Simulation summary

TASK run on BaMg₂P₂O₈ in P-3, -2% (0001) biaxial strain (remark: doubtful) finished: hole mass (harmonic mean over directions) = 5.454 m_e
HSEsol run on NaAlSiO4 in I-4 finished: volume = 13.2 Å³/atom; vs experimental value: NaAlSiO4 (P32): volume = 13.44 Å³/atom (300 K, diffraction)